Calculated properties

trigonal ordered Mg0.5Zn0.5O (P3m1, No. 156) / HSE06@PBE / computed bandgap: 3.46 eV; vs lab value: Mg0.5Zn0.5O (alloy, P63mc): band gap 4.5 eV (film)
trigonal AlGaInN3 (P3m1, No. 156), +2.4% [0001] uniaxial strain / GW (G0W0@PBE) / computed bandgap: 1.45 eV
trigonal AlGa2P3 (P3m1, No. 156), (0001) plane strained biaxially by +1.2% / PBE+D4 / computed bandgap: 1.52 eV
hexagonal K3As (P63/mmc, No. 194) / PBEsol0 / computed bandgap: 1.36 eV
BaMnO3 (R3m), +1.5% biaxial strain in the (0001) plane / HSE / computed bandgap: 3.24 eV
2H β-GaSe / GW (G0W0@PBE) / computed bandgap: 1.79 eV; vs lab value: band gap 2.0 eV
trigonal ordered Mg0.75Zn0.25S0.5Se0.5 (P3m1, No. 156), at the lattice parameters of Cd3ZnS2Se2 / GGA-PBEsol / computed bandgap: 1.74 eV
tetragonal ordered Mg0.4Zn0.6O (I-4m2, No. 119) / LDA / computed bandgap: 1.48 eV; vs lab value: Mg0.4Zn0.6O (alloy, wurtzite, P63mc): optical gap 4.35 eV (film, 298 K, direct-gap plot, excitonic edge, barrier layer, optical transmittance)
orthorhombic GeSc2SeTe3 (Imm2, No. 44) / HSE / computed bandgap: 0.97 eV
orthorhombic ordered AlP0.75Sb0.25 (Amm2, No. 38) / HSE / computed bandgap: 1.07 eV
trigonal Te, (0001) plane strained biaxially by +1% / GGA-PBE / computed bandgap: 0.26 eV; vs lab value: unstrained Te (P3121): band gap 0.33 eV (298 K)
half-Heusler ZnLiP / HSE / computed bandgap: 1.84 eV; vs lab value: band gap 2.04 eV (half-Heusler)
gamma-TiH (P42/mmc, No. 131), biaxially strained by +3% in the (001) plane, cell otherwise fixed / GGA-PBE / computed bandgap: 0.00 eV
hexagonal MoSSe (P-6m2, No. 187), [11-20]–[1-100] shear strain: +2.25% / GW (G0W0@PBE) / computed bandgap: 1.10 eV; vs lab value: MoSSe (P3m1): band gap 1.96 eV (film, 1 layer, 13 K, scanning tunnelling spectroscopy)
K2PdC2 (P-3m1), on the lattice of Rb2PdC2 / HSE06@PBE / computed bandgap: 2.17 eV; vs lab value: K2PdC2 (P-3m1): optical gap 2.55 eV (at the absorption edge's inflection point, at an unstated temperature, by diffuse reflectance, on a powder)
trigonal ordered Ga0.5Al0.5N (P3m1, No. 156), -1% [0001] uniaxial strain / LDA / computed bandgap: 2.82 eV